Task: estimate the r2SCAN+rVV10 result for diindium pentatelluride(I).
Answer: calculated band gap 1.05 eV

Q: What does HSE06 give for a statistically disordered mixed crystal of MoTe1.767Se0.233 (P6_3/mmc)?
A: The calculated band gap is 1.23 eV.

Q: What does HSE06 give for a statistically disordered mixed crystal of Pr0.75Y0.25VO3 (Pnma) (remark: 4f levels left out)?
A: The calculated band gap is 2.55 eV.

Q: What does r2SCAN give for luzonite-type InGa3N4?
A: The calculated band gap is 1.37 eV.
In experiments on InGa3N4 (alloy, P63mc), the band gap is 2.55 eV (film, 105 nm, 295 K, optical transmission).